DFT results

formula	space group	system	experiment	theory	result
hexagonal diamond Si	P63/mmc	-	Si (Fd-3m): cohesive energy = 4.68 eV per atom (with the zero-point energy taken out); Si (cubic, Fd-3m): density = 2300 kg/m³, or 2.3 g/cm³	r2SCAN	density 2.31 g/cm³; energy above competing phases 13 meV/atom; cohesive energy 4.65 eV/atom
Mo$_3$Rb$_2$Se$_7$	P321	-	-	the learned potential PET-MAD, at its own relaxed structure and not DFT's	volume, as a learned potential alone relaxes it 29.92 Å³ per atom; formation energy, as a learned potential alone relaxes it -0.864 eV per atom; energy above rivals, as a learned potential alone relaxes it 38 meV per atom
KSe$_4$SiY	P2$_1$	-	-	r2SCAN+rVV10	energy of formation -1.43 eV/atom
Cl$_2$Ge$_2$O$_3$	R$\bar{3}$	-	-	r2SCAN+rVV10	volume 20.5 Å³/atom
α-sodium manganese dioxide	C2/m	-	-	r2SCAN+U	swelling with the Na, against the emptied crystal 30.6 %; mean voltage for removing all the Na 2.84 V; mean binding energy of the Na 2.84 eV per atom; energy above rivals with all the Na removed 52 meV per atom; mean voltage of taking out all its Na 2.84 V
HfSbNS	P21/m	-	-	PBE	energy of formation -1.01 eV/atom
Cs$_2$IrO$_4$Pt	Amm2	-	-	r2SCAN	calculated band gap 0.88 eV
BaCdO$_2$	Pnma	-	-	TASK	calculated excess of the least direct gap over the band gap in TASK 0.08 eV
Th2O(AsO4)2	C2/m	-	-	PBE	density 5.33 g/cm³; energy above competing phases -109 meV/atom; cohesive energy 6.05 eV/atom
Cr$_2$MnSb$_3$	P6$_3$/mcm	-	-	r2SCAN	energy of formation -0.16 eV/atom
CuBe3S4	Pmm2	-	-	r2SCAN+rVV10	energy above competing phases 54 meV/atom; states at Fermi level 0.30 per eV per atom
CdMgO$_6$Se$_2$	P2$_1$/c	-	-	r2SCAN	volume 12.4 Å³/atom
La$_5$Pt$_2$Sn	I4/mcm	non-spin-polarized	-	PBE	volume 29.9 Å³/atom
HgNO3	C2/m	-	-	r2SCAN+D4	energy of formation -0.36 eV/atom
As$_3$CrRbRe$_2$	P2$_1$/m	-	-	r2SCAN+rVV10	calculated least direct gap 0.49 eV
6H-Ba$_3$O$_9$Sb$_2$Zn	-	-	volume = 14.29 Å³/atom (diffraction)	r2SCANh	volume 14.3 Å³/atom
C$_6$ClFPb	P1	-	-	r2SCAN+rVV10	Young's modulus 132 GPa
AuF$_6$V	P2/m	-	-	r2SCAN+U	net moment 0.00 μB/atom
BaCs$_2$I$_6$Sr	R3	-	-	r2SCAN+rVV10	energy of formation -1.89 eV/atom
Na5AlO4	Pmmn	-	-	PBE	energy of formation -1.79 eV/atom
O$_6$PaTlW	Ima2	-	-	r2SCAN	energy of formation -2.66 eV/atom
As$_6$Hf$_4$Os$_7$	Im$\bar{3}$m	-	-	PBE	net moment 0.00 μB/atom
Cu2MgZrO4	P2/m	-	-	r2SCANh	calculated band gap 2.89 eV
IrO$_6$Ru$_2$	P4$_2$/mnm	-	-	PBE	energy of formation -0.96 eV/atom